Computed values

formula  space group  system  theory  remark  bulk modulus [GPa]  measured
tetragonal CoInSn  P4/mbm, no. 127  1/1 SL  DFT-PBEsol  -  96  -
hexagonal BaCo$_{3}$Pb$_{2}$  P6/mmm, no. 191  -  PET-OMat-S (machine-learned potential)  -  59  -
tetragonal PtAlIn  P4/nmm, no. 129  1/1 SL  HSE12s  -  122  -
tetragonal Co$_{3}$Pt  P4/mmm, no. 123  -  MACE-MPA-0 (machine-learned potential)  -  220  -
trigonal Lu$_{2}$H$_{2}$ClI$_{3}$  P3m1, no. 156  -  MACE-MPA-0+D3(BJ) (machine-learned potential)  -  29  -
cubic ordered Hf$_{0.5}$Ti$_{0.5}$Cr$_{2}$  F$\bar{4}$3m, no. 216  1/1 SL  DFT-HSE06  -  221  -
cubic HfMn$_{4}$Zn  F$\bar{4}$3m, no. 216  -  DFT-r2SCAN  doubtful: a missing or small moment may come from starting with too little spin, or none  219  -
tetragonal SrPtSi$_{2}$Ge  I4mm, no. 107  -  PET-OMAD-S (machine-learned potential)  -  93  -
hexagonal ZnS  -  -  DFT-r2SCAN  -  78  bulk modulus 80 GPa (energy-dispersive x-ray diffraction in a diamond anvil cell)
cubic NaSrZnBi  F$\bar{4}$3m, no. 216  -  PET-MAD-S 1.6 (machine-learned potential)  -  26  -
hexagonal ordered Hf$_{0.5}$Zr$_{0.5}$N  P6$_{3}$/mmc, no. 194  -  PET-OMat-S (machine-learned potential)  -  237  -
GaNbO4  P2/c  -  MACE-MPA-0 (machine-learned potential)  -  176  -
monoclinic BaSrCa$_{4}$SeTe$_{5}$  Cm, no. 8  1/1 SL  PET-OMAD-S+D3(BJ) (machine-learned potential)  -  42  -
monoclinic BaSrNi$_{2}$Sn$_{2}$  P2$_{1}$/m, no. 11  2/2 SL  SevenNet-0 (machine-learned potential)  -  29  -
monoclinic W$_{2}$Pt$_{2}$AlCu  P2$_{1}$/m, no. 11  2/2 SL  EAM (force field)  -  138  -
orthorhombic HfZrTi$_{2}$Ir$_{2}$  Imm2, no. 44  1/1 SL  PET-OMat-S (machine-learned potential)  -  172  -